| Crystal | Symmetry | Case | Functional | Result | experiment |
|---|---|---|---|---|---|
| rhombohedral ScIn2AlO6 | R3 | - | PBEsol | length of lattice vector a 5.276 Å; length of lattice vector c 14.05 Å; volumetric mass density 5.846 g/cc; average nearest-neighbour interatomic distance 1.990 Å; min. In–1NN distance 2.101 Å; longest center-to-vertex distance in the In coordination polyhedron 2.275 Å | - |
| KZn2Al2 | I4/mmm | - | LDA | length of lattice vector a 4.348 Å; length of lattice vector c 10.90 Å; volumetric mass density 3.606 g/cc; average nearest-neighbour interatomic distance 2.729 Å | - |
| tetragonal ordered AgI0.5Br0.5 | P4/nmm | - | PBE | length of lattice vector a 4.278 Å; length of lattice vector c 11.87 Å; volumetric mass density 6.458 g/cc; average nearest-neighbour interatomic distance 2.877 Å | - |
| hexagonal SbVSe4 | P-6m2 | - | PBE+D3(BJ) | length of lattice vector a 3.465 Å; length of lattice vector c 12.85 Å; volumetric mass density 6.072 g/cc; average nearest-neighbour interatomic distance 2.654 Å; min. Se–1NN distance 2.531 Å; longest center-to-vertex distance in the Se coordination polyhedron 2.776 Å | - |
| monoclinic CoNiSb6 | C2/m | biaxial ε∥ = +1%, (001) plane | PBE | length of lattice vector a 13.08 Å; length of lattice vector b 9.270 Å; length of lattice vector c 9.194 Å; volumetric mass density 7.188 g/cc; average nearest-neighbour interatomic distance 2.561 Å; min. Sb–1NN distance 2.543 Å | - |
| monoclinic Cr2Cl5 | C2/c | - | PBE | length of lattice vector a 9.865 Å; length of lattice vector b 8.907 Å; length of lattice vector c 8.608 Å; volumetric mass density 2.892 g/cc; average nearest-neighbour interatomic distance 2.365 Å; interaxial angle β in the conventional cell 121.3 ° | - |
| orthorhombic KSrVO4 | Pnma | biaxial ε∥ = +3%, (100) plane | PBE | length of lattice vector a 7.420 Å; length of lattice vector b 6.107 Å; length of lattice vector c 10.38 Å; volumetric mass density 3.412 g/cc; average nearest-neighbour interatomic distance 1.970 Å; min. Sr–1NN distance 2.618 Å | KSrVO4 (Pnma): a = 7.4, b = 5.812, c = 9.961 Å (diffraction, on the paper's own axes) |
| tetragonal ordered W0.5Mo0.5GeSi | P4/mmm | - | PBEsol | length of lattice vector a 3.249 Å; length of lattice vector c 8.012 Å; volumetric mass density 9.448 g/cc; average nearest-neighbour interatomic distance 2.625 Å | - |